RhSnTe (space group P21/c) / DFT (r2SCAN) (remark: doubtful: the gap is so narrow that the bands may be inverted) / hole mass (harmonic mean over directions) 0.253 m_e
strontium zinc oxide (space group Pnma), (100) facet, 14.5 Å thick / HSE03 (remark: doubtful: the cells may differ in a second way, such as a distortion that only some of them made, so their differences needn't come from the stated change) / calculated band gap 2.16 eV [measured: SrZnO2 (Pnma): band gap 3.95 eV (nanostructure, optical absorption edge)]
TiPd8 (space group I4/mmm), (001) surface, 5.8 Å film / DFT (r2SCAN) / density of states within about 0.2 eV of the Fermi level 0.807 states/eV per atom
Al1 As2 Ga5 Sb4 (space group Pmm2), neutral Ga-on-Sb antisite defect (site 4 of 4), 24-atom cell, chemical potentials of the pure elements / r2SCAN+D4 (remark: doubtful) / defect formation energy 1.51 eV
Cs2CuAuI6 (space group I4/mmm), (100) surface, 8.1 Å film / r2SCAN+D4 / electron affinity 4.82 eV
S6 Se4 Sn5 (space group Cm) / r2SCAN+D3(BJ) / lattice constant a 13.78 Å / lattice constant b 3.729 Å / lattice constant c 14.26 Å
Hf5Ge3 (space group P63/mcm), Sb substituting for Ge, 1 in 12 / N12 (remark: doubtful: it includes the strain energy of another functional's geometry) / substitution energy 0.74 eV
Cd1 Mg2 Te3 (space group Cc), (010) facet, 6.8 Å thick / DFT (PBEsol) / surface energy 0.34 J/m²
Hg1 O2 Sr1 (space group R-3m), In substituting for Hg, 1/7 substitution / DFT (PBEsol) / calculated widest gap near the Fermi level 1.280 eV / calculated gap between filled and empty levels 0.000 eV
Pb4SSe2Te (space group C2/m), (001) surface, 14.2 Å film / HSE06@PBE / electron affinity 3.99 eV
Al1 Zn1 Zr2, (010)-oriented slab, ~8 Å thick, indexed on the ordered crystal's axes, outermost Al replaced by Mg / optPBE-vdW / density of states within about 0.2 eV of the Fermi level 1.293 states/eV per atom
Ga1 Mg1 Ru1 (space group I4mm), (110) facet, 6.7 Å thick / hybrid DFT (HSE06) / calculated band gap 0.00 eV
Ag2 Al5 Cu2 Ni1 (space group Cm) / optB86b-vdW / density of states within about 0.4 eV of the Fermi level 0.247 states/eV per atom
Hg1 S2 Se2 Zn3 (space group P3m1), neutral Se-on-S antisite defect (site 2 of 4), 48-atom supercell / hybrid DFT (HSE06) / calculated widest gap near the Fermi level 1.108 eV / calculated gap between filled and empty levels 1.108 eV
Pt3 S3 Se5 Zr1 (space group Pm), Cl substituting for S (next to 2 Pt and 1 Zr), 1/6 substitution / SevenNet-l3i5+D3(BJ) (machine-learned potential) / substitution energy -0.57 eV
MgTiZn6 (space group P4/mmm), neutral Zn-on-Mg antisite, 32-atom cell, from the pure elements / DFT (r2SCAN) / defect formation energy 0.36 eV
CoCu2 (space group I4/mmm), (001) surface, 16.5 Å film / MEAM (force field) / surface energy 1.39 J/m²
Ge2 Hf3 Ni1 (space group Pnma), (100) facet, 5.3 Å thick / vdW-DF3-opt2 (remark: doubtful: it includes the strain energy of another functional's geometry) / surface energy 2.09 J/m²
Cr6 In1 Si1 (space group Pm-3), neutral vacant In site, 32-atom cell, chemical potentials of the pure elements / DFT-LDA (remark: doubtful: it includes the strain energy of another functional's geometry) / defect formation energy 2.72 eV
Mo1 Pd3 (space group I4/mmm), (100) facet, 7.7 Å thick / r2SCAN+rVV10 / work function 5.01 eV
CoCuAl (space group P21/m), (100) surface, 7.7 Å film / DFT (r2SCAN) / surface energy 1.90 J/m²
Ba1 Cu1 Si1 (space group P-6m2), Mn substituting for Cu, 1/12 substitution / DFT (PBEsol) / substitution energy 0.81 eV
C1 Hf4 N4 Nb1 (space group R3m), neutral vacant Hf site (site 2 of 4), 30-atom supercell / DFT (r2SCAN) / mean outward shift of the defect site's first shell of neighbours 0.087 Å / largest shift of a host atom 0.197 Å
Al1 As2 Ga3 P2 (space group Pm), neutral Al-on-Ga antisite defect (site 2 of 3), 32-atom cell, chemical potentials of the pure elements / DFT (r2SCAN) / defect formation energy -0.36 eV
Fe2AlB2 MAB phase, Zn substituting for Al, Zn doping level: 20% / DFT (PBEsol) / lattice constant a 2.888 Å / lattice constant b 10.99 Å / lattice constant c 2.805 Å / mean distance from the doped site to its 2 nearest neighbours 2.241 Å / change in volume per atom 0.314 %
Sc2TeSe (space group R-3m) / DFT (r2SCAN) / lattice constant a 4.001 Å / lattice constant c 19.78 Å
Ga2 Ir1 Zr1 (space group Cmcm), neutral Ga-on-Ir antisite defect, 32-atom supercell / DFT (r2SCAN) / density of states within about 0.4 eV of the Fermi level 0.292 states/eV per atom
Pd2 Ti1 (space group I4/mmm) / vdW-DF-cx / density of states within about 0.4 eV of the Fermi level 0.656 states/eV per atom
NbSn4S6Se4 (space group P3m1), Bi substituting for Se (site 3 of 4), 1 in 12 / HSE06+D3(BJ) (remark: doubtful: the cells may differ in a second way, such as a distortion that only some of them made, so their differences needn't come from the stated change) / density of states within about 0.4 eV of the Fermi level 0.110 states/eV per atom
Cu1 Na1 S4 Sn1 Zn1 (space group I-4) / DFT (PBEsol) / transverse speed of sound in a polycrystal 2.199 km/s / elastic Debye temperature 263.9 K
Al1 Ca4 Sn3 (space group I4/mcm), (101) facet, 10.6 Å thick / DFT (PBEsol) / electron affinity 3.27 eV
Ge1 Sn1 (space group R3m) / DFT-LDA / density of states within about 0.4 eV of the Fermi level 0.081 states/eV per atom